When CuO2 (#227) is calculated with PBE+U, the electronic density of states near the Fermi level (within about 0.4 eV) is 0.771 states/eV per atom, the spin polarization P close to the Fermi level is 72.08 % and the maximum site-projected spin moment is 0.463 Bohr magnetons.
When W4S5Se3 (#6) (+1% biaxial strain in the (001) plane) is calculated with PBE+D3(BJ), the reciprocal of the direction-averaged inverse hole effective mass is 0.676 m₀, the E_strained − E_unstrained is 2.850 meV atom⁻¹ and the direction-averaged in-plane stress σ_ip (positive for tension) is 2.625 GPa.
When Ge2STe (P4/mmm) is calculated with PET-MAD-S 1.6 (machine-learned potential), the formation energy is 0.0 eV per atom.
When y-Y2Si2O7 (+1% uniaxial strain along [100]) is calculated with HSE06@PBE, the theoretical band gap E_g is 7.1 eV.
We ran rVV10 on B2NP (#164) and found that its average volume per atom is 11 Å³/atom.
When ZrPbSi2O8 (Pmmm) is calculated with SevenNet-l3i5 (machine-learned potential), the shear modulus (VRH average) is 74.06 GPa and the VRH-averaged elastic modulus E is 194.8 GPa.
When Fe4O3F5 (#38) (-2.25% uniaxial strain along [010], other dimensions held) is calculated with GGA-PBE, the maximum site-projected spin moment is 3.533 Bohr magnetons, the E_strained − E_unstrained is 4.226 meV atom⁻¹ and the applied uniaxial stress (σ > 0 for tension) is -4.867 GPa.
When Sn3GeS4 (#8) is calculated with rev-vdW-DF2, the average volume per atom is 24 Å³/atom.
When AlSb (F-43m) is calculated with PET-OMat-S (machine-learned potential) (remark: without LO-TO splitting), the highest optical phonon frequency at Γ is 304 cm-1. Measurements on it find a highest zone-centre phonon of 319 cm⁻¹ (infrared reststrahlen reflectivity).
When a 2D form of TiSnSe4 is calculated with r2SCAN meta-GGA (remark: doubtful), the electronic density of states near the Fermi level (within about 0.2 eV) is 0.174 states/eV per atom.
When a sheet of AgPb4O4Cl (+1% biaxial strain in its plane) is calculated with GGA-PBE, the ionization potential is 5.7 eV.
We ran PET-OMat-S (machine-learned potential) on SrMnTiSe4 (#74) and found that its shear modulus (VRH average) is 18.55 GPa, its VRH-averaged elastic modulus E is 48.99 GPa, its ν_VRH is 0.321, its speed of sound (longitudinal, polycrystalline) is 3.932 km/s, its transverse wave speed c_T in a polycrystalline solid is 2.019 km/s and its Debye temperature Θ_D from the average sound velocity is 226.1 K.
When TiPtSe4 (#10) (at 8 GPa) is calculated with r2SCAN+D3(BJ) (remark: doubtful), the electronic density of states near the Fermi level (within about 0.2 eV) is 0.171 states/eV per atom.
When CdZn3S2Se2 (#160) (+1.2% biaxial strain in the (11-20) plane) is calculated with r2SCAN+D3(BJ), the E_strained − E_unstrained is 2.442 meV atom⁻¹ and the direction-averaged in-plane stress σ_ip (positive for tension) is 1.463 GPa.
We ran GGA-PBEsol on a 2D form of SnZnS2 (remark: doubtful) and found that its ionization potential is 6.0 eV.
We ran MACE-MPA-0 (machine-learned potential) on Ba3ZrHf2O9 (#65) and found that its bulk modulus K is 156 GPa.
When Ru3VO6 (R3) is calculated with GGA-PBEsol (remark: doubtful), the ρ is 7.519 g/cm³, the avg. NN distance r_NN is 1.943 Å, the length of lattice vector a is 4.711 Å, the c is 15.52 Å and the average Ru-site bond length (6 nearest neighbors) is 2.049 Å.
We ran r2SCAN meta-GGA on CsCl-type ErCd and found that its magnetic moment is 1.4 μ_B/atom.
When RuCoSi4 (#166) is calculated with PET-OMat-S (machine-learned potential) (remark: without LO-TO splitting), the highest optical phonon frequency at Γ is 335 cm-1.
We ran GGA-PBE on PtPdSi2 (#11) and found that its length of lattice vector a is 5.628 Å, its b is 3.572 Å, its c is 6.057 Å, its ρ is 9.754 g/cm³ and its avg. NN distance r_NN is 2.447 Å.
We ran PET-OMAD-S (machine-learned potential) on Y2Sc2BN5 (I4/mmm) (remark: without LO-TO splitting) and found that its highest optical phonon frequency at Γ is 1156 cm-1.
We ran GGA-PBEsol on wurtzite ZnS (#186) (-1.6% biaxial strain in the (0001) plane) and found that its lowest optical-branch frequency at the BZ center (negative for an imaginary mode) is 70.45 cm-1 and its average high-frequency dielectric constant is 6.008. Measurements on unstrained ZnS (phase not stated) find an electronic permittivity of 5.2 (optical dielectric constant).
When a 2D form of Mg2SnBr6 (+3% biaxial strain in its plane) is calculated with HSE06@PBE, the theoretical band gap E_g is 3.7 eV.
We ran PBE+D3(BJ) on ZrGeTe (#129) and found that its average volume per atom is 21 Å³/atom. Experiment gives ZrGeTe (P4/nmm) a volume of 21.42 Å³/atom (diffraction).